DFT results

When tetragonal TiPbO<sub>3</sub> (space group P4mm, tetragonal) is calculated with MS2, the V/N is 12.3 Å3/atom. In the lab, TiPbO3 (P4mm) shows a volume of 12.68 Å³/atom (298 K, diffraction). We ran PBEsol on CdMgTe<sub>2</sub> (space group P4/mmm, tetragonal) (-1% uniaxial strain parallel to [001]) and found that its V/N is 26.7 Å3/atom.